Computed values

HSE06, as a correction to r2SCAN+rVV10 run on FeSb3O7 [P21], (100) slab finished: ionization energy (HSE06) = 6.02 eV, HSE06 electron affinity = 3.47 eV
HSE06, as a correction to r2SCAN+rVV10 run on ZrNa2I6 [R-3], (0001) slab finished: ionization energy (HSE06) = 6.69 eV, E_vac − E_CBM (HSE06, most stable face) = 4.16 eV
HSE06, as a correction to r2SCAN+rVV10 run on TaKOCl4 [C2], (100) slab finished: ionization energy (HSE06) = 8.88 eV, E_vac − E_CBM (HSE06, most stable face) = 4.62 eV
HSE06, as a correction to r2SCAN+rVV10 run on Sm3SbO3 [C2/m], (100) slab (remark: 4f levels left out) finished: ionization energy (HSE06) = 2.88 eV, HSE06 electron affinity = 1.80 eV
HSE06, as a correction to r2SCAN+rVV10 run on BiO2 (bismuth dioxide) [C2/c], (110) slab finished: ionization energy (HSE06) = 6.21 eV, E_vac − E_CBM (HSE06, most stable face) = 3.62 eV
HSE06, as a correction to r2SCAN+rVV10 run on ZnIn2SnP4 [I-4], (102) surface finished: ionization energy (HSE06) = 5.57 eV, E_vac − E_CBM (HSE06, most stable face) = 4.05 eV
HSE06, as a correction to r2SCAN+rVV10 run on orthorhombic bismuth chromite, (100) slab (remark: about 0.7 eV less on a face of like energy) finished: ionization energy (HSE06) = 5.78 eV, E_vac − E_CBM (HSE06, most stable face) = 2.48 eV
HSE06, as a correction to r2SCAN+rVV10 run on Cd2ZnO3 [P-3m1], (01-12) surface finished: ionization energy (HSE06) = 5.57 eV, E_vac − E_CBM (HSE06, most stable face) = 4.21 eV
HSE06, as a correction to r2SCAN+rVV10 run on Ag3AsS4 (silver thioarsenate) [Pmn21], (010) slab finished: ionization energy (HSE06) = 6.27 eV, HSE06 electron affinity = 4.56 eV
HSE06, as a correction to r2SCAN+rVV10 run on YO(NO3) (yttrium oxynitrate) [Pcca], (010) slab finished: ionization energy (HSE06) = 9.03 eV, HSE06 electron affinity = 4.45 eV
HSE06, as a correction to r2SCAN+rVV10 run on KInTe2 [I4/mcm], (110) surface finished: ionization energy (HSE06) = 3.68 eV, HSE06 electron affinity = 1.97 eV
HSE06, as a correction to r2SCAN+rVV10 run on Ti3La4O12 [R-3], (0001) slab finished: ionization energy (HSE06) = 6.15 eV, HSE06 electron affinity = 1.59 eV
HSE06, as a correction to r2SCAN+rVV10 run on BaGa2O4 [P6322], (0001) surface (remark: from the mean of two faces 1.1 eV apart; about 0.3 eV more on a face of like energy; the crystal distorts in a learned potential) finished: ionization energy (HSE06) = 6.85 eV, HSE06 electron affinity = 2.02 eV
HSE06, as a correction to r2SCAN+rVV10 run on AlZnON [Pca21], (010) slab finished: ionization energy (HSE06) = 6.40 eV, E_vac − E_CBM (HSE06, most stable face) = 2.70 eV
HSE06, as a correction to r2SCAN+rVV10 run on wurtzite cadmium sulfide, (10-10) slab finished: ionization energy (HSE06) = 6.72 eV, HSE06 electron affinity = 4.44 eV [lab value: CdS (P63mc): ionisation energy 7.26 eV (photoemission), electron affinity 4.5 eV (n-type)]
HSE06, as a correction to r2SCAN+rVV10 run on icosahedral boron arsenide (B6As), (01-12) slab finished: ionization energy (HSE06) = 6.46 eV, HSE06 electron affinity = 3.06 eV
HSE06, as a correction to r2SCAN+rVV10 run on ZnAl2Te4 [I-4], (100) surface (remark: about 0.4 eV less on a face of like energy) finished: ionization energy (HSE06) = 6.26 eV, E_vac − E_CBM (HSE06, most stable face) = 3.97 eV
HSE06, as a correction to r2SCAN+rVV10 run on ordered CuInSe0.5S1.5 [C2], (110) slab finished: ionization energy (HSE06) = 5.77 eV, E_vac − E_CBM (HSE06, most stable face) = 4.65 eV
HSE06, as a correction to r2SCAN+rVV10 run on zircon-type scandium vanadate [I41/amd], (100) slab, atoms: as cut, against: InP finished: ionization energy (HSE06) = 8.61 eV, HSE06 electron affinity = 4.45 eV
HSE06, as a correction to r2SCAN+rVV10 run on ZnSrOTe [P63mc], (10-10) slab finished: ionization energy (HSE06) = 4.94 eV, E_vac − E_CBM (HSE06, most stable face) = 1.88 eV
HSE06, as a correction to r2SCAN+rVV10 run on Bi2SrO4 [C2/m], (100) slab finished: ionization energy (HSE06) = 5.21 eV, HSE06 electron affinity = 1.49 eV
HSE06, as a correction to r2SCAN+rVV10 run on MoSe2 (molybdenum diselenide) [P63/mmc], (0001) slab finished: ionization energy (HSE06) = 5.15 eV, HSE06 electron affinity = 4.03 eV
HSE06, as a correction to r2SCAN+rVV10 run on NbKSBr4 [C2], (100) slab finished: ionization energy (HSE06) = 7.55 eV, HSE06 electron affinity = 5.04 eV
HSE06, as a correction to r2SCAN+rVV10 run on Cd3PCl3 [P-3m1], (0001) surface finished: ionization energy (HSE06) = 7.28 eV, HSE06 electron affinity = 4.36 eV